Simulation summary

We ran PBE on orthorhombic AlInAsSb (Pmm2, orthorhombic) and found that its length of lattice vector a is 4.348 Å, its cell parameter along the b axis is 4.398 Å, its c is 6.205 Å, its calculated density is 4.737 g/cm3 and its mean distance to the closest neighbouring atom is 2.617 Å.
When rhombohedral Cr2Se3 (R-3, rhombohedral) (+1.5% uniaxial deformation along [0001]) is calculated with PBEsol, the length of lattice vector a is 6.109 Å, the c is 17.19 Å, the calculated density is 6.116 g/cm3, the mean distance to the closest neighbouring atom is 2.486 Å, the shortest Se nearest-neighbour distance is 2.484 Å and the maximum distance from Se to its first-shell neighbors is 2.502 Å. In experiments on unstrained Cr2Se3 (M (monoclinic, I2/m), C2/m), the density is 5.8 g/cm³. In experiments on unstrained Cr2Se3 (R-3), a = 6.25, c = 17.28 Å (diffraction).
When tetragonal NbTiPb2O6 (P4/mmm, tetragonal) (-0.75% (001) biaxial strain) is calculated with PBE, the length of lattice vector a is 4.000 Å, the c is 8.104 Å, the calculated density is 8.340 g/cm3, the mean distance to the closest neighbouring atom is 2.151 Å, the shortest Ti nearest-neighbour distance is 2.000 Å and the maximum distance from Ti to its first-shell neighbors is 2.014 Å.
When CsCl-type CsBr (under an applied pressure of 1.5 GPa) is calculated with r2SCAN, the length of lattice vector a is 4.214 Å, the calculated density is 4.724 g/cm3, the mean distance to the closest neighbouring atom is 3.649 Å, the shortest Br nearest-neighbour distance is 3.649 Å, the maximum distance from Br to its first-shell neighbors is 3.649 Å and the volume change is -7.551 %. Measurements on CsBr (CsCl type, Pm-3m) at ambient pressure find a = 4.286 Å (298 K). Measurements on CsBr (cubic, Pm-3m) at ambient pressure find a density of 4.44 g/cm³.